DFT results

## Cu(111) whose terrace holds 1.1 Cl atoms per nm², etch step *Cu + *Cl → CuCl(g) (the Cu is an adatom, and takes Cl from the terrace), cell area 0.88 nm²
transition-state theory on rev-vdW-DF2//r2SCAN+rVV10 results
remark: not checked against measurements; a higher saddle may lie on the way; the products lie above the transition state
log10(k/s⁻¹) for barrier crossing at 25 °C: 10.5
log10(k/s⁻¹) for barrier crossing at 250 °C: 11.3
log10(k/s⁻¹) for barrier crossing at 600 °C: 11.8

## a-InGaZnO (In:Ga:Zn = 2:1:2), In atom (bonded to 5 O and 1 H; to 6 O without the defect; 2.12 Å from the defect) at an O vacancy holding one H (charge +1; as H on metal; the missing O was bonded to 3 In and 1 Ga; nearest metals Ga at 1.9 Å, In at 2.2 Å, In at 2.4 Å, In at 2.5 Å and Ga at 3.4 Å)
r²SCAN results
remark: not checked against measurements; a learned potential made the glass; without the cell's charged background, about 0.2 eV higher per unit of positive charge; with the core hole its sign may differ
initial-state contribution to the In 1s binding energy shift from the average over In atoms in the defect-free film: 0.75 eV
initial-state In 1s core-level binding energy shift relative to the same atom in the defect-free structure: 0.40 eV

## aqueous cleavage of the Si-Si bond of SiH2(OH)-SiH2CH3 (a cluster model of carbon-doped silicon) by HF, with 3 extra explicit water molecules and 1 M etchant, via an associative route
r2SCAN-D4/SMD//B3LYP-D4 results
remark: this method missed its lab check; in ωB97M-V/SMD it lies below a neighboring minimum, so is no barrier from that side
relative Gibbs free energy of TS1 (Si-F bond forming and 2 H transfers, 25 °C, separated reactants set to zero): 50.7 kJ/mol

## a-HfO2 with a surface OH coverage of 6.7 per nm², reaction O-H* + Ru(EtCp)2 → O-Ru(EtCp)* + EtCpH (Ru(EtCp)2 = bis(ethylcyclopentadienyl)ruthenium) at a full inhibitor layer of butylphosphonic acid (bound by BuPO3H2 + OH* → PC4H10O3* + H2O; 3.3 per nm²), less one molecule per cell,, supercell area of 1.19 nm²
r2SCAN+rVV10 results
remark: not checked against measurements; one patch of a glass that a learned potential made
ΔE_rxn (separated reactants → adsorbed products): 0.59 eV
overall reaction energy, separated reactants to separated products: 1.23 eV

## three-coordinated Si defect (2 × Si, 1 × O neighbors) near the interface of Si(001) with a SiO2/Hf0.5Zr0.5O2 stack, SiO2 next to the Si, 0.5 Å into the Si from interface 4, the lower (001) face of Si against SiO2, total charge 0, reaction: Si• + H2 → Si-H + H
r²SCAN results
remark: one path at one site in one model; the released atom ends up bonded, not free; the same calculation in HSE06 missed its lab check
forward reaction barrier: 1.08 eV
back-reaction barrier, Eb,rev: 1.44 eV
energy of reaction (final minus initial state): -0.36 eV

## CH3C(O)2CHC(CH2)O(ads) → CH3C(O)2CHC(CH)O(ads) + H(ads) on the Ru(10-15) surface
harmonic transition-state theory on rev-vdW-DF2 results
remark: this method missed its lab check on barriers
log10(kf/s⁻¹) at 200 °C: 3.3
log10(kf/s⁻¹) at 300 °C: 5.1
log10(kf/s⁻¹) at 400 °C: 6.4
log10 of the reverse rate constant in s⁻¹ at 300 °C, per site at unit coverages: 7.1

## tetragonal Os2Al3 (space group I4/mmm), osmium-on-aluminum-site plus aluminum monovacancy pair
PBEsol results
remark: not checked against measurements; its lowest form is Os vacancy plus 2 × Os on Al's site; uses lower magnetic states in which it wasn't relaxed
E_bind for Os vacancy and 2 × Os on Al's site (positive = bound): 1.68 eV

## cyclo[C(CH2CH3)(SiI3)CHCHCHCH](a) → cyclo[C(CH2CH3)(SiI2)CHCHCHCH](a) + I(a) step on a CoSi2(111) slab with Si termination
harmonic transition-state theory on optB88-vdW//rev-vdW-DF2 results
remark: the same calculation in rev-vdW-DF2 missed its lab check on barriers
log10(kf/s⁻¹) at 200 °C: 8.0
log10(kf/s⁻¹) at 300 °C: 8.8
log10(kf/s⁻¹) at 400 °C: 9.4
log10 of the reverse rate constant in s⁻¹ at 300 °C, per site at unit coverages: -0.7
log10 of the reaction probability per incident gas molecule at 300 °C: -1.7

## isolated neutral He–Pt diatomic system, lowest electronic state found, head-on collision, vs. center-of-mass energy
scalar-relativistic MP2 results
remark: not checked against measurements; lacks spin-orbit coupling, which matters here
r_min at 1 eV: 1.401 angstrom
r_min at 3 eV: 1.256 angstrom
r_min at 10 eV: 1.069 angstrom
r_min at 30 eV: 0.877 angstrom
r_min at 100 eV: 0.658 angstrom

## amorphous In-Zn oxide (In:Zn = 1:1), Zn atom (bonded to 4 O; 3.26 Å from the defect) at an O vacancy (charge +2; the missing O was bonded to 1 In and 3 Zn; nearest metals Zn at 1.9 Å, In at 2.1 Å, Zn at 2.2 Å, Zn at 3.1 Å and Zn at 3.2 Å)
r²SCAN results
remark: such values missed their lab check; a learned potential made the glass
zinc-67 quadrupolar coupling C_Q: -22.1 MHz
EFG tensor asymmetry: 0.83

## wurtzite gallium nitride, Pt_i defect
HSE06 results
remark: a lower state may be missing; spin-orbit coupling matters here, and is left out; less sure for a partly filled d or f shell; the host's gap may be too narrow; this method missed its lab check
double donor level (2+/+) above Ev: 0.69 eV
double donor level (2+/+) below Ec: 2.52 eV
donor level (+/0) above Ev: 1.43 eV
donor level (+/0) below Ec: 1.78 eV

## gaseous AlMe3⁺, doublet, cation of: trimethylaluminium (TMA)
ωB97X-D3(BJ) results
Hirshfeld atomic charge of Al: 0.76 e
min. Hirshfeld charge per Me ligand: -0.03 e
most positive net charge on a single CH3 ligand from Hirshfeld population analysis: 0.30 e
Hirshfeld spin population ρ_spin(Al): 0.13
minimum stockholder (Hirshfeld) spin population summed over the atoms of one methyl ligand: 0.06
maximum Hirshfeld α − β electron population of any one Me ligand: 0.74

## a-InGaZnO (In:Ga:Zn = 4:2:3), Zn atom (bonded to 4 O at 1.89 to 2.13 Å), sample 3, generated by quenching, no defect introduced
HSE06 on r2SCAN geometries results
remark: such values missed their lab check; a learned potential made the glass
zinc-67 quadrupolar coupling C_Q: 32.0 MHz

## β-Si3N4(0001) terminated with 6.0 NH2/nm² and 6.0 NH/nm², etch step (*N)2Si(OH)2 + HCOOH(g) → (*N)Si(OCHO)(OH)2 + *NH (HCOOH breaking the Si-N back bond; once the site has reacted with 1 H2O; the site also has a dative bond to *NH2), cell area 1.50 nm²
RPBE//r2SCAN+rVV10 results
remark: not checked against measurements
ΔE_ads before reaction (negative if bound): -0.27 eV
energy of the product relative to the separated reactants: -0.43 eV

## amorphous In2O3, In atom (bonded to 5 O; to 6 O without the defect; 3.22 Å from the defect) at interstitial H (charge -1; as H on metal; nearest metals In at 1.8 Å, In at 2.3 Å, In at 2.5 Å, In at 2.5 Å and In at 3.2 Å)
r²SCAN results
remark: such values missed their lab check, which had only other elements; a learned potential made the glass; usually not the lowest form at this charge
C_Q(¹¹⁵In): 192 MHz
EFG tensor asymmetry: 0.35

## cubic ruthenium monosilicide (space group Pm-3m), free-standing [110] NW (diameter 0.48 nm), modeled as a periodic Ru3Si3 cell of 6 atoms
RPBE on rescaled r2SCAN geometries results
calculated band gap: 0.11 eV
experimental value: undoped RuSi (P213): band gap 0.26 eV (electrical transport)